First-principles data

Within HSE06 hybrid DFT, YScZnIn in P-43m (remark: doubtful: it includes the strain energy of another functional's geometry) is found to have a relative energy E$_{rel}$ (reference: F$\bar{4}$3m ordering) of -7.361 meV/atom.

Ti2Pd2GaSb in Pmm2 was studied in PET-OMat-S (machine-learned potential), where its relative energy E$_{rel}$ (reference: I$\bar{4}$2d ordering) equals 12.16 meV/atom.

Y2Ru2O7 in Fd-3m (-1% uniaxial strain along [001]) was studied in DFT (PBEsol), where its D(E) averaged from about 0.4 eV below to about 0.4 eV above E$_{F}$ equals 0.696 states/eV per atom, its spin polarization P close to the Fermi level equals -13.59 % and its largest atomic spin magnetic moment equals 0.215 Bohr magnetons. When unstrained Y2Ru2O7 (cubic pyrochlore, Fd-3m) is measured, the ordered moment is 1.36 μB (for Ru, neutron powder diffraction).

Within OFR2, CaCu4As2 in P42/mnm (on the lattice of CaCu4P2) is found to have a D(E) averaged from about 0.4 eV below to about 0.4 eV above E$_{F}$ of 0.213 states/eV per atom.

Within r2SCAN meta-GGA, Sr$_{2}$CuF$_{6}$ in #64 (uniaxially strained by +1% along [100]) is found to have a largest atomic spin magnetic moment of 0.750 Bohr magnetons, an E(ε) − E(0) of 0.389 meV/atom and an applied uniaxial stress (σ > 0 for tension) of 1.012 GPa.

Within HSE06 hybrid DFT, Mg$_{5}$RhCu in #123 (using the Mg$_{5}$RhAg cell parameters) is found to have a D(E) averaged from about 0.2 eV below to about 0.2 eV above E$_{F}$ of 0.338 states/eV per atom, a G$_{H}$ of 23.79 GPa, a Hill Young's modulus E$_{H}$ of 61.45 GPa, a single-crystal elastic constant C11 of 90.71 GPa, a single-crystal elastic constant C12 of 22.56 GPa and a single-crystal elastic constant C13 of 37.83 GPa.

AgInSeTe in #160 (+1.2% isotropic strain within the (0001) plane) was studied in TM, where its average volume per atom equals 30.9 Å^3/atom.

GaAl4AsSb4 in Imm2 was studied in mBJ, where its calculated band gap equals 1.23 eV.

RuCoNi$_{2}$Si$_{8}$ in #166 was studied in MACE-MPA-0 (machine-learned potential), where its G$_{H}$ equals 39.11 GPa, its Hill Young's modulus E$_{H}$ equals 108.9 GPa, its single-crystal elastic constant C11 equals 214.3 GPa, its single-crystal elastic constant C12 equals 135.9 GPa, its single-crystal elastic constant C13 equals 140.1 GPa and its single-crystal elastic constant C33 equals 259.9 GPa.

C$_{7}$H$_{5}$NO$_{5}$ in #2 was studied in rVV10, where its average volume per atom equals 9.6 Å^3/atom. Measurements on it find a volume of 9.91 Å³/atom (120 K, diffraction).

Sc$_{7}$Ni$_{2}$Te$_{2}$ in #44 (uniaxially strained by -1.5% along [100]) was studied in r2SCAN meta-GGA, where its D(E) averaged from about 0.4 eV below to about 0.4 eV above E$_{F}$ equals 0.822 states/eV per atom, its E(ε) − E(0) equals 1.546 meV/atom and its applied uniaxial stress (σ > 0 for tension) equals -1.599 GPa.

ordered Ca$_{2}$Cu$_{4}$Si$_{0.5}$Ge$_{0.5}$As$_{3}$ in #121 was studied in HSE06 hybrid DFT, where its calculated band gap equals 0.00 eV.

Within MACE-MPA-0 (machine-learned potential), Pd12NiSn3 in P4/mmm (remark: without LO-TO splitting) is found to have a highest Γ-point phonon frequency of 203 1/cm.

Within WC, Gd$_{3}$S$_{2}$F$_{4}$ in #139 is found to have a spin polarization P close to the Fermi level of -97.93 % and a largest atomic spin magnetic moment of 6.715 Bohr magnetons.

YInPb$_{2}$O$_{7}$ in #74 was studied in evGW0@r2SCAN, where its calculated smallest direct gap equals 1.179 eV.

rock salt zirconium mononitride was studied in CHGNet 0.3.0 (machine-learned potential), where its polycrystalline longitudinal sound velocity equals 6.319 km/s, its aggregate shear-wave velocity V$_{S}$ equals 2.598 km/s and its elastic Debye temperature θ$_{D}$ equals 379.4 K. In experiments on it, the Debye temperature is 515 K (B1, calorimetric, computed per mole of metal atoms only, low-temperature specific heat).

NaMoGa$_{2}$F$_{6}$ in #225 was studied in mBJ, where its net magnetization equals 0.30 μB per atom.

Mg$_{2}$Pt$_{4}$B in #65 (at p = 3 GPa) was studied in r2SCAN meta-GGA, where its average volume per atom equals 14.7 Å^3/atom.

ordered Hf$_{0.5}$Zr$_{0.5}$S$_{1.25}$Se$_{0.75}$ in #6 (under +3% shear between [100] and [010]) was studied in r2SCAN+D3(BJ), where its orientationally averaged effective hole mass (harmonic average) equals 0.306 m_0, its E(ε) − E(0) equals 3.661 meV/atom and its shear stress component equals 1.656 GPa.

Within DFT (PBEsol), AgZnNbO$_{4}$ in #82 (under biaxial strain of +1.5% in the (001) plane, other dimensions fixed) is found to have an E(ε) − E(0) of 2.107 meV/atom and an average in-plane stress (tensile positive) of 1.582 GPa.

Sc2MnCuSi4 in Amm2 (+2.4% biaxial strain in the (001) plane) was studied in vdW-DF2, where its D(E) averaged from about 0.2 eV below to about 0.2 eV above E$_{F}$ equals 0.477 states/eV per atom.

C3H3N3S3 in P-1 (at 2 GPa) was studied in r2SCAN+D3(BJ), where its unit-cell parameter a equals 6.969 Å, its b-axis lattice constant equals 8.693 Å, its lattice parameter c equals 11.03 Å, its density equals 2.039 g cm⁻³, its ⟨d$_{NN}$⟩ equals 1.265 Å and its d$_{min}$(H–first shell) equals 1.024 Å. As measured, C3H3N3S3 (P-1) has a = 6.969, b = 8.807, c = 11.356 Å (single crystal, 173 K, single-crystal X-ray diffraction, on the paper's own axes).

Within DFT (PBEsol), ordered Hg$_{0.5}$Zn$_{0.5}$S$_{0.5}$Se$_{0.5}$ in #10 is found to have a bulk modulus B$_{0}$ of 82 GPa.

CoZr$_{4}$N$_{5}$ in #87 (FM) was studied in r2SCAN meta-GGA, where its D(E) averaged from about 0.4 eV below to about 0.4 eV above E$_{F}$ equals 0.253 states/eV per atom, its spin polarization P close to the Fermi level equals -8.30 % and its largest atomic spin magnetic moment equals 2.128 Bohr magnetons.